{"compound": "Zr2Si", "space_group": "I4/mcm", "measured": "volume 19.29 Å³/atom (diffraction)", "method": "r²SCAN+SOC", "V/N [Å³/atom]": 19.4}
{"compound": "GeZr4S3Se7", "space_group": "P3m1", "method": "optB88-vdW", "V/N [Å³/atom]": 24.7}
{"compound": "Cs2RbTlPd2S4", "space_group": "Cm, No. 8", "method": "r2SCAN", "V/N [Å³/atom]": 28.3}
{"compound": "In2Ga2STe3", "space_group": "P3m1", "system": "+1.5% biaxial strain in the (0001) plane", "method": "r²SCAN+D3(BJ)", "V/N [Å³/atom]": 31.3}
{"compound": "cobalt silicide CoSi2", "space_group": "I4/mcm, No. 140", "measured": "CoSi2 (Fm-3m): volume 12.87 Å³/atom (diffraction)", "method": "AM05", "V/N [Å³/atom]": 11.8}
{"compound": "TiBrCl2", "space_group": "P1", "method": "rVV10", "V/N [Å³/atom]": 24.7}
{"compound": "Pt2S2SeTe", "space_group": "P1", "method": "HSE06+D3(BJ)", "V/N [Å³/atom]": 18.7}
{"compound": "titanium vanadium carbide Ti2V2C3", "space_group": "I4/mmm, No. 139", "method": "PBEsol", "V/N [Å³/atom]": 10.4}
{"compound": "AlN", "space_group": "F-43m", "system": "at 8 GPa", "measured": "AlN (P63mc) at ambient pressure: volume 10.43 Å³/atom (diffraction)", "method": "r2SCAN", "V/N [Å³/atom]": 10.1}
{"compound": "TaAu intermetallic", "space_group": "Cmcm, No. 63", "method": "r²SCAN+rVV10", "V/N [Å³/atom]": 17.2}
{"compound": "Pt3Ni2Au intermetallic", "space_group": "P4/mmm, No. 123", "method": "HSE06", "remark": "doubtful", "V/N [Å³/atom]": 14.5}
{"compound": "sodium hafnium iodide Na2HfI6", "space_group": "R-3, No. 148", "method": "PET-OMat-S+D3(BJ) (machine-learned potential)", "V/N [Å³/atom]": 36.7}